Calculated properties

r2SCAN meta-GGA gives Ca6AgAu3 in #11 a nearest neighbours (Ca–Au) of 2.94 Å and a nearest neighbours (Ag–Au) of 3.02 Å. r2SCAN shifted to the HSE06 gap gives Y3Sc2Al3O12 in Ia-3d a refractive index at long wavelengths of 1.85, an electronic permittivity of 3.43, a refractive index at 589 nm of 1.88, a Abbe number of 53, an onset of direct absorption at 1 per μm of 6.37 eV and a calculated onset above band gap of 0.26 eV. In experiments on Y3Sc2Al3O12 (Ia-3d), the refractive index is 1.86 (garnet, at 1060 nm). r2SCAN meta-GGA predicts that Y2Pd3PtAl4 in #115 has an elastic constant (C11) of 139 GPa, an elastic constant (C12) of 95.2 GPa, an elastic constant (C13) of 116 GPa, an elastic constant (C33) of 145 GPa, an elastic constant (C44) of 41.0 GPa and an elastic constant (C66) of 15.1 GPa. r2SCAN meta-GGA gives La4RuIr in #15 a nearest neighbours (La–Ru) of 2.59 Å and a nearest neighbours (La–Ir) of 2.82 Å. r2SCAN+U+rVV10 gives Cs2CoI5 in I4mm a sizes of spin moments (with spin-orbit coupling, Co) of 2.41 μB and a net spin moment (with spin-orbit coupling) of 2.07 μB per formula unit. r2SCAN shifted to the HSE06 gap gives yttrium hydride oxide in #166 a refractive index at long wavelengths of 2.02, an electronic permittivity of 4.07, a refractive index at 589 nm of 2.07, a birefringence at long wavelengths of 0.049, a birefringence at 589 nm of 0.055 and a Abbe number of 29. r2SCAN meta-GGA gives Cs3NaIrO6 in #167 a gap slope with pressure of -11.5 meV/GPa, a calculated gap slope with log volume of 0.43 eV, a calculated least direct gap slope with log volume of 0.26 eV, a log moment slope with log volume of 0.45 and a hydrostatic bulk modulus of 37.6 GPa. r2SCAN meta-GGA predicts that AlP2O6F in C2/c has a mean Bader basin volume (Al) of 3.3 Å³, a mean Bader basin volume (P) of 2.7 Å³, a mean Bader basin volume (O) of 15.5 Å³ and a mean Bader basin volume (F) of 17.1 Å³. r2SCAN+rVV10 gives AlP3N3HBr4Cl6 in P-1 a shear modulus of 5.0 GPa, a Young's modulus of 12.6 GPa, a Poisson ratio of 0.27, a density of 2.62 g/cm³, a hydrostatic bulk modulus of 8.8 GPa and a universal anisotropy index of 0.90. r2SCAN+rVV10 gives La2Se5 in #63 an interband ε2 (3 eV) of 3.1 and an interband ε2 (5 eV) of 7.8. HSE06 hybrid DFT predicts that SrGeO3 in P-1 has a calculated least direct gap of 5.25 eV and a calculated band gap with spin-orbit coupling of 5.25 eV. As measured, SrGeO3 (cubic perovskite, Pm-3m) has a smallest direct gap of 3.5 eV and a band gap of 2.7 eV. r2SCAN+rVV10 gives FeGeAsO in #129 a field gradient Vzz (As) of -4.92 ×10²¹ V/m², a field gradient's asymmetry (As) of 0.13, a quadrupole coupling size (As) of 37.0 MHz, a highest NQR line (As) of 18.6 MHz, a field gradient Vzz (O) of -4.46 ×10²¹ V/m² and a field gradient's asymmetry (O) of 0.15. r2SCAN meta-GGA predicts that BaLaMg2 in #25 has a reflectance (450 nm) of 49 %, a reflectance (550 nm) of 56 %, a reflectance (633 nm) of 59 % and a reflectance (650 nm) of 59 %. r2SCAN+SOC gives RbSnBr2Cl in I4/mcm a valence spin splitting of 0.00 meV, a valence spin splitting coefficient α of 0.00 eV Å, a conduction split off energy of 0.48 eV, a conduction spin splitting of 0.00 meV and a conduction spin splitting coefficient α of 0.00 eV Å. r2SCAN meta-GGA gives KCa2TcN4 in Pmn21 a mean Bader charge (K) of 0.78 e, a mean Bader charge (Ca) of 1.51 e, a mean Bader charge (Tc) of 1.98 e and a mean Bader charge (N) of -1.45 e. r2SCAN+rVV10 shifted to the HSE06 gap predicts that C12H12BF2N3O in #2 has a refractive index at 589 nm (at 11° from c) of 1.52, a refractive index at 589 nm (nearly perpendicular to the ac plane) of 1.92 and a refractive index at 589 nm (at 29° from a) of 2.22. r2SCAN meta-GGA predicts that Ca3Ga2Sn4 in #12 has a permittivity at 633 nm (ε1) of 12 and a permittivity at 633 nm (ε2) of 19. r2SCAN+U predicts that CuMn(PO4)2 in #1 has a spin polarisation at Fermi level of -100 %. r2SCAN meta-GGA gives Rh2SiBi in #26 a reflectance (450 nm) of 49 %, a reflectance (550 nm) of 52 %, a reflectance (633 nm) of 53 % and a reflectance (650 nm) of 53 %. r2SCAN meta-GGA gives LaFe10Si2 in Immm a volume of 13.4 Å³/atom. r2SCAN meta-GGA predicts that Ca6ZnGa5 in Cmmm has a wavelength (dip in reflectance) of 490 nm and a reflectance (dip in reflectance) of 51 %. r2SCAN shifted to the HSE06 gap gives Eu2SiO3Cl2 in #87 a refractive index at 589 nm (across c) of 1.84 and a refractive index at 589 nm (along c) of 1.82. r2SCAN meta-GGA gives IrPdZnGa in P4mm a field gradient Vzz (Pd) of -2.19 ×10²¹ V/m², a field gradient's asymmetry (Pd) of 0.00, a quadrupole coupling size (Pd) of 34.9 MHz, a highest NQR line (Pd) of 10.5 MHz, a field gradient Vzz (Zn) of 1.12 ×10²¹ V/m² and a field gradient's asymmetry (Zn) of 0.00. r2SCAN meta-GGA predicts that TiTaCo2 in #225 has a unscreened plasma energy of free electrons of 4.29 eV, a lowest plasmon of 16.91 eV, a sunlight absorbed by an opaque piece of 48 %, a daylight through a 10 nm film of 24 % and a mean interband ε2 from 800 to 2500 nm of 22.